r2SCANh run on tetragonal scheelite BVO (I4_1/a) finished: theoretical E_g = 3.17 eV
HSE06+D3 run on (NH4)6Sb4(SO4)3F12 (P3) finished: theoretical E_g = 5.61 eV
LC-ωPBE run on c-Zr3N4 (I-43d), on the r2SCAN structure finished: theoretical E_g = 6.31 eV; vs lab value: band gap 1.6 eV (cubic (c-Zr3N4))
DFT-PBE run on rubidium chlorate (RbClO3) (R3m) finished: theoretical E_g = 5.34 eV
HSEsol run on Li2GeO3 (Cmc21) finished: theoretical E_g = 5.73 eV; vs lab value: optical gap 6.0 eV
B3LYP run on europium diselenide (EuSe2) (I4/mcm) finished: theoretical E_g = 1.25 eV
r2SCANh run on brannerite-type magnesium metavanadate (C2/m) finished: theoretical E_g = 3.95 eV
r2SCANh run on Li2In2GeS6 (Cc), on the r2SCAN structure finished: theoretical E_g = 3.11 eV; vs lab value: band gap 3.45 eV (powder)